Simulation summary

With DFT-PBE, we obtain for PtZnO2 [P4/nmm] (remark: doubtful: it includes the strain energy of another functional's geometry) a formation energy per atom of -0.48 eV/atom. Calculations on a sheet of SnS2 with DFT-PBEsol yield a lattice parameter a of 3.641 Å, an avg. NN distance r_NN of 2.568 Å, a height difference Δz between the highest and lowest atoms of 2.949 Å, a smallest first-neighbour distance of tin of 2.568 Å and a distance from Sn to its farthest first-shell neighbor of 2.568 Å. Calculations on dinickel silicide (Ni2Si) [Fm-3m] with MACE-MPA-0 (machine-learned potential) yield a V/N of 12.6 Å³/atom. Experiment gives Ni2Si (P63/mmc) a volume of 10.51 Å³/atom (diffraction). Calculations on SrNiF4 [Cmc21] with DFT-r2SCAN yield a maximum spin magnetic moment on a single atom of 1.740 μ_B. With DFT-r2SCAN, we obtain for Ba2TiSnO6 [P4/mmm] a theoretical smallest valence-to-conduction band gap at the same k-point of 2.473 eV. With PET-MAD-S 1.6 (machine-learned potential), we obtain for 24R-SiC [R3m] (-0.75% uniaxial strain along [0001]) a strain energy of 0.987 meV atom⁻¹ and a stress along the uniaxial loading direction (positive for tension) of -3.921 GPa. Calculations on Mn2FeCo9 [P4/mmm] with SevenNet-0 (machine-learned potential) yield a C44 of 95.51 GPa. Calculations on LiFeHf2O6 [R3] with r2SCAN+rVV10 yield a magnetic moment of 0.50 Bohr magnetons per atom. Calculations on MnFePd6 [P4/mmm] with DFT-PBEsol yield a magnetic moment of 1.09 Bohr magnetons per atom. With SevenNet-l3i5+D3(BJ) (machine-learned potential), we obtain for ScZnInO4 [R3m] a minimum optical phonon frequency ω_min at the Γ point (imaginary modes negative) of 77.50 1/cm. With PET-MAD-S 1.6 (machine-learned potential), we obtain for YSc2InN4 [P4mm] (remark: without LO-TO splitting) a highest optical phonon frequency at Γ of 608 1/cm. Calculations on TaZn2 [Fd-3m] with DFT-PBEsol yield a V/N of 14.2 Å³/atom.